{"compound": "monoclinic NaSb", "space_group": "P21/c", "system": "ε_[100] = -3%, uniaxial", "experimental value": "unstrained NaSb (P21/c): volume = 29.80 Å³/atom (diffraction)", "method": "DFT (PBE)", "cell volume per atom [Å³ per atom]": 30.1}
{"compound": "trigonal CuAsO2", "space_group": "P3m1", "system": "P = 4 GPa", "method": "PET-OMAD-S (machine-learned potential)", "cell volume per atom [Å³ per atom]": 12.7}
{"compound": "ZnSiN2", "space_group": "P-6m2", "method": "PBE+D3(BJ)", "cell volume per atom [Å³ per atom]": 11.5}
{"compound": "hexagonal SnGa", "space_group": "P63mc", "method": "WC", "cell volume per atom [Å³ per atom]": 27.7}
{"compound": "cubic RbAu", "space_group": "Pm-3m", "experimental value": "volume = 34.41 Å³/atom (293 K, diffraction)", "method": "PBE+D3", "cell volume per atom [Å³ per atom]": 33.6}
{"compound": "tetragonal ZrNb2CN2", "space_group": "I4/mmm", "system": "+3% equibiaxial strain in (110)", "method": "MACE-MPA-0 (machine-learned potential)", "cell volume per atom [Å³ per atom]": 12.2}
{"compound": "Fe2IrPdNi4", "space_group": "Pmmm", "method": "PET-OMat-S (machine-learned potential)", "cell volume per atom [Å³ per atom]": 12.2}
{"compound": "monoclinic RuNiGe2", "space_group": "P21", "system": "-1.5% equibiaxial strain in (010)", "method": "DFT (PBE)", "cell volume per atom [Å³ per atom]": 13.7}